- Ca₄PrTb₃Al₄Te₁₆ (space group P1, No. 1): HSE (remark: 4f levels left out) calculated smallest direct band-gap energy E_g,dir 1.99 eV, calculated band gap in the presence of spin-orbit coupling 1.63 eV
- HgAl₂S₄ (space group P4̄2c, No. 112): HSE calculated smallest direct band-gap energy E_g,dir 2.96 eV
- ordered InSb₀.₂₅P₀.₇₅ (space group P4̄3m, No. 215): HSE calculated smallest direct band-gap energy E_g,dir 0.67 eV
- Sr₇V₄O₁₇ (space group R3̄m, No. 166): HSE calculated smallest direct band-gap energy E_g,dir 5.00 eV, calculated band gap in the presence of spin-orbit coupling 4.96 eV
- strontium dialuminate (SrAl₄O₇) (space group P6₃/m, No. 176): HSE calculated smallest direct band-gap energy E_g,dir 6.29 eV [experimental value: SrAl4O7 (C2/c): optical gap = 5.11 eV (powder, doped with 15% Dy3+, combustion synthesis, UV absorption)]
- Cs₂Mg₂PtTiSb₂O₁₂ (space group P312, No. 149): HSE calculated smallest direct band-gap energy E_g,dir 3.85 eV
- In3SbAsP (space group Cm): HSE calculated smallest direct band-gap energy E_g,dir 0.44 eV, calculated band gap in the presence of spin-orbit coupling 0.34 eV
- sodium metasilicate (Na₂SiO₃) (space group P6₃mc, No. 186): HSE calculated smallest direct band-gap energy E_g,dir 4.96 eV
- Mg₄NiO₅ (space group Fdd2, No. 43): r2SCAN+U calculated smallest direct band-gap energy E_g,dir 2.94 eV
- KScTe2 (space group I4/mcm): HSE calculated smallest direct band-gap energy E_g,dir 2.09 eV, calculated band gap in the presence of spin-orbit coupling 2.04 eV
- KYMgCdSe₂S₂ (space group R3m, No. 160): r²SCAN calculated smallest direct band-gap energy E_g,dir 2.41 eV, calculated band gap in the presence of spin-orbit coupling 2.29 eV
- Ge₉Se₁₆F₄ (space group I4̄, No. 82): HSE calculated smallest direct band-gap energy E_g,dir 2.60 eV
- LaV3O9 (space group P21/m): HSE calculated smallest direct band-gap energy E_g,dir 4.38 eV, calculated density 4.16 g/cc, formation energy with respect to competing phases 23 meV/atom
- copper niobate (CuNb₂O₆) (space group C2/c, No. 15): HSE calculated smallest direct band-gap energy E_g,dir 3.79 eV, calculated density 5.13 g/cc, formation energy with respect to competing phases 26 meV/atom [experimental value: CuNb2O6 (phase not stated): density = 5.6 g/cm³]
- Cs₂WO(O₂)F₄ (space group Cc, No. 9): HSE calculated smallest direct band-gap energy E_g,dir 4.98 eV, calculated band gap in the presence of spin-orbit coupling 4.85 eV
- Na₂SiS₃ (space group Cmc2₁, No. 36): HSE calculated smallest direct band-gap energy E_g,dir 4.29 eV
- Ge₂MoO₆ (space group Pbcn, No. 60): r2SCAN+U calculated smallest direct band-gap energy E_g,dir 1.74 eV, calculated band gap in the presence of spin-orbit coupling 1.70 eV
- BiMg2FeO6 (space group R3): HSE calculated smallest direct band-gap energy E_g,dir 2.78 eV, calculated density 6.17 g/cc, formation energy with respect to competing phases 44 meV/atom
- Li2PrBO4 (space group I-42m): HSE (remark: 4f levels left out) calculated smallest direct band-gap energy E_g,dir 5.93 eV
- KNaCaNbAs₃ (space group Pnma, No. 62): HSE calculated smallest direct band-gap energy E_g,dir 1.49 eV
- full-Heusler Ru₂TiSi: HSE calculated smallest direct band-gap energy E_g,dir 1.26 eV, calculated band gap in the presence of spin-orbit coupling 0.69 eV [experimental value: band gap = 0.24 eV (polycrystal)]
- BaPd₃O₄ (space group Pm3̄n, No. 223): HSE calculated smallest direct band-gap energy E_g,dir 0.27 eV, calculated band gap in the presence of spin-orbit coupling 0.20 eV
- Zn₃BeAlAsS₄ (space group P1, No. 1): HSE calculated smallest direct band-gap energy E_g,dir 3.42 eV
- Ba₄Sr₄Y₄Al₃SiO₁₇N₂F (space group Cm, No. 8): HSE calculated smallest direct band-gap energy E_g,dir 3.90 eV, calculated band gap in the presence of spin-orbit coupling 3.86 eV